First-principles data

Task: estimate the DFT (PBE) result for WMo4 (Fmmm).
Answer: density of states within about 0.2 eV of the Fermi level 0.603 states/eV per atom

Q: What does GLLB-SC give for Mg2ZnCl6 (C2/m) (remark: doubtful)?
A: The hole mass (harmonic mean over directions) is 2.425 m_e.

Task: estimate the PET-MAD-S 1.6 (machine-learned potential) result for C5Nb2Zr3 (I4/mmm).
Answer: shear modulus (Hill average) 167.3 GPa, Young's modulus (Hill average) 405.0 GPa, elastic constant C11 446.9 GPa, elastic constant C12 163.7 GPa, elastic constant C13 85.92 GPa and elastic constant C33 533.9 GPa

Task: estimate the DFT (PBEsol) result for yttrium tantalate (YTaO4) (P2_1) (+2% biaxial strain in the (001) plane).
Answer: electron effective mass 1.32 m_e

Task: estimate the DFT (LDA) result for potassium telluride (K2Te) (Fm-3m) (+4.5% shear strain between [001] and [110]).
Answer: mean distance to the nearest neighbour 3.385 Å, shortest distance from K to its first shell of neighbours 3.385 Å and longest distance from K to its first shell of neighbours 3.459 Å

Task: estimate the DFT (PBEsol) result for Sn3S5Se (P3m1) (-0.75% biaxial strain in the (0001) plane).
Answer: hole mass (harmonic mean over directions) 0.501 m_e

Q: What does HSE06@PBE give for As3Ga2In2P (Pm)?
A: The computed smallest direct gap is 0.806 eV.

Task: estimate the PBE+D3 result for In2NP (R3m).
Answer: computed band gap 0.00 eV

Q: What does CHGNet 0.3.0 (machine-learned potential) give for ordered Sn0.5Ge0.5O2 (Cmmm) (-3% biaxial strain in the (010) plane) (remark: without LO-TO splitting)?
A: The highest zone-center phonon is 756 cm-1.

Task: estimate the DFT (PBE) result for O3Te3W2 (Cmmm).
Answer: density of states within about 0.2 eV of the Fermi level 0.438 states/eV per atom

Q: What does revPBE give for Ge2Si2Ti3V (Pm) (remark: doubtful: it includes the strain energy of another functional's geometry)?
A: The formation energy is -0.53 eV/atom.

Task: estimate the DFT (LDA) result for BaSb2W (I4/mmm) (remark: doubtful: it includes the strain energy of another functional's geometry).
Answer: formation energy -0.26 eV/atom

Task: estimate the DFT (LDA) result for minrecordite (C2CaO6Zn).
Answer: mean electronic relative permittivity 3.146, long-wavelength refractive index (mean over directions) 1.774 and birefringence (extraordinary less ordinary index) -0.225
In experiments on it, the refractive index is 1.75 (minrecordite, at 589 nm, in the basal plane).

Q: What does HSE06@PBE give for Ag2Cl6Sn (Fm-3m)?
A: The computed smallest direct gap is 2.960 eV.

Q: What does DFT (r2SCAN) give for Mo3ReS5Te3 (P3m1) (remark: doubtful: it includes the strain energy of another functional's geometry)?
A: The formation energy is -0.56 eV/atom.

Task: estimate the DFT (LDA) result for copper gallium oxide (CuGaO2) (P3m1) (+0.5% biaxial strain in the (0001) plane).
Answer: density of states within about 0.4 eV of the Fermi level 0.414 states/eV per atom and largest spin moment on one atom 0.000 μB

Q: What does DFT (PBEsol) give for half-Heusler BiCoZr (-1.5% uniaxial strain along [001]) (remark: without LO-TO splitting)?
A: The highest zone-center phonon is 229 cm-1.

Task: estimate the DFT (r2SCAN) result for ordered HgS0.5Se0.5 (P6_3mc).
Answer: volume 28.0 Å³/atom

Task: estimate the DFT (PBEsol) result for As2In6P3Sb (P3m1) (-1% biaxial strain in the (0001) plane).
Answer: lattice constant a 4.237 Å, lattice constant c 21.17 Å, density 5.314 g/cm³, mean distance to the nearest neighbour 2.579 Å, shortest distance from P to its first shell of neighbours 2.530 Å and longest distance from P to its first shell of neighbours 2.576 Å

Q: What does SevenNet-0 (machine-learned potential) give for Ag2BaO2 (P-3m1) (remark: doubtful: it relaxed to a cell whose proportions differ from the given one's by over 8%)?
A: The formation energy is -0.98 eV/atom.

Q: What does DFT (PBE) give for As3MoV4 (I4/mcm)?
A: The magnetic moment is 0.00 μB/atom.

Q: What does GW (G₀W₀@PBEsol) give for MoSTe (R3m) (at 4 GPa)?
A: The computed smallest direct gap is 1.868 eV.

Task: estimate the DFT (r2SCAN) result for pyrite-type platinum diphosphide (Pa-3).
Answer: formation energy -0.79 eV/atom

Q: What does Tersoff (force field) give for ST12 germanium?
A: The volume is 21.8 Å³/atom.
Experiment gives Ge (P43212) a volume of 20.45 Å³/atom (diffraction).

Q: What does HSE06@PBE give for BGaS2 (P-6m2)?
A: The computed band gap is 2.09 eV.

Task: estimate the r2SCAN+rVV10 result for Sb2SeTeTh2 (P2_1/m) (at 3 GPa).
Answer: density of states within about 0.4 eV of the Fermi level 0.453 states/eV per atom

Task: estimate the SevenNet-0 (machine-learned potential) result for N3NbTa2 (P3) (-0.8% uniaxial strain along [11-20]).
Answer: energy relative to the unstrained cell 0.376 meV/atom and uniaxial stress, positive in tension -1.257 GPa

Task: estimate the DFT (PBEsol) result for CN4Nb3Ti2 (Immm).
Answer: density of states within about 0.2 eV of the Fermi level 0.422 states/eV per atom

Q: What does DFT (r2SCAN) give for ThCr2Si2-type Ir2Si2Y (at 9 GPa)?
A: The density of states within about 0.2 eV of the Fermi level is 0.309 states/eV per atom.

Q: What does PET-OMat-S (machine-learned potential) give for niobium dioxide (NbO2) (I4_1/amd)?
A: The volume is 12.4 Å³/atom.
Experimentally, NbO2 (I41/a) has a volume of 11.72 Å³/atom (diffraction).

Task: estimate the DFT (PBEsol) result for kesterite-type copper zinc germanium selenide (-3% uniaxial strain along [110]).
Answer: energy relative to the unstrained cell 5.088 meV/atom and uniaxial stress, positive in tension -2.502 GPa

Task: estimate the DFT (PBE) result for IrO4Pt (Pmmm) (-1.5% biaxial strain in the (001) plane).
Answer: volume 10.9 Å³/atom